tetragonal BaC2: theory against experiment

Formation energy. Calculations give -0.15 eV/atom with BLYP, -0.087 eV/atom with r2SCAN, -0.04 eV/atom with rVV10, 0.016 eV/atom with vdW-DF3-opt2, -0.005 eV/atom with optB86b-vdW, -0.08 eV/atom with LAK, 0.007 eV/atom with HSE06+D3, 0.001 eV/atom with PBE0, 0.202 eV/atom with LDA, 0.161 eV/atom with PBEsol, 0.082 eV/atom with PET-OMat (a learned potential that was trained on PBE), at its own relaxed structure and not DFT's, -0.189 eV/atom with B3LYP, 0.026 eV/atom with HSE06 and 0.07 eV/atom with PBE. Experiment gives -74.9 kJ/mol, or -0.259 eV/atom (formation enthalpy, 298.15 K), -74.057 kJ/mol, or -0.25585 eV/atom (formation enthalpy, 298 K) and -17.7 kcal/mol, or -0.256 eV/atom (formation enthalpy, 298 K).

Highest zone-center phonon (calculated without LO-TO splitting). Calculations give 1923 cm⁻¹ with HSE06, 1903 cm⁻¹ with rSCAN, 1892 cm⁻¹ with r2SCAN, 1859 cm⁻¹ with CHGNet 0.3.0 (machine-learned potential), 1845 cm⁻¹ with PBE and 1852 cm⁻¹ with PBEsol. In the lab it is 1832 cm⁻¹ (powder), 1833 cm⁻¹ (Raman) and 1831 cm⁻¹ (powder, Raman).

Lattice constant c. Calculations give 7.16 Å with HSE06+D3, 7.243 Å with r2SCAN, 7.216 Å with HSE06, 7.221 Å with r2SCAN+rVV10, 7.225 Å with r2SCAN+D3, 7.113 Å with LDA, 7.252 Å with PBE, 7.229 Å with r2SCAN+D4, 7.308 Å with vdW-DF2, 7.283 Å with revPBE, 7.216 Å with PBE0, 7.17 Å with PBEsol, 7.262 Å with BEEF-vdW and 7.261 Å with B3LYP. In the lab it is 7.109 Å (tetragonal, CaC2 type) and 7.05 Å.

Density. Calculations give 3.88 g/cm³ with PBE0, 3.92 g/cm³ with r2SCAN+rVV10, 3.95 g/cm³ with rev-vdW-DF2, 3.87 g/cm³ with r2SCANh, 4.016 g/cm³ with PBEsol, 3.88 g/cm³ with HSE06, 3.86 g/cm³ with r2SCAN and 3.829 g/cm³ with PBE. Experiment gives 3.895 g/cm³ (tetragonal, X-ray) and 3.9 g/cm³ (X-ray density).

Lattice constant a. Calculations give 4.35 Å with optB88-vdW, 4.443 Å with B3LYP, 4.476 Å with BLYP, 4.376 Å with PBE0, 4.378 Å with r2SCAN, 4.458 Å with vdW-DF2, 4.393 Å with PBE, 4.368 Å with revTPSS, 4.371 Å with rVV10, 4.377 Å with HSE06, 4.258 Å with LDA, 4.363 Å with r2SCAN+D4, 4.314 Å with PBEsol and 4.469 Å with RPBE. In the lab it is 4.4 Å (C11 type), 4.39 Å (tetragonal CaC2 type), 4.41 Å (CaC2 type) and 4.394 Å (powder, diffraction).